| crystal | symmetry | case | method | remark | result | expt. |
|---|---|---|---|---|---|---|
| PtMoGe | P21/m | - | PBEsol | - | lowest optical phonon frequency at Γ (imaginary shown as negative) 66.33 1/cm | - |
| ZrSnSi2CGe3 | Cm | - | HSE06 | without LO-TO splitting | highest optical phonon frequency at Γ 719 1/cm | - |
| La3GeTe2 | P-3m1 | - | WC | - | atomic volume 32.1 Å^3/atom | - |
| Al2B3N5 | I-4m2 | at 2 GPa | r²SCAN+D4 | - | lowest optical phonon frequency at Γ (imaginary shown as negative) 222.9 1/cm; direction-averaged optical dielectric constant 4.512; long-wavelength refractive index n∞ averaged over polarisation directions 2.124; ne − no -0.014 | - |
| permingeatite (Cu3SbSe4) | - | - | r2SCAN | - | atomic volume 22.6 Å^3/atom | volume = 22.59 Å³/atom (diffraction) |
| La2Ni3Ge | P-6m2 | - | HISS+SOC | - | calculated bandgap 0.00 eV | - |
| SbAsS2F2 | Pmn21 | - | SevenNet-l3i5+D3(BJ) (machine-learned potential) | doubtful: it relaxed to a cell whose proportions differ from the given one's by over 8%; without LO-TO splitting | highest optical phonon frequency at Γ 386 1/cm | - |
| B4AsP3 | P-43m | - | PBEsol | - | me* 0.36 mₑ | - |